First-principles data

## C15 LaPt2
PBEsol results
length of lattice vector a: 7.744 Å
lab value: a = 7.781 Å (diffraction)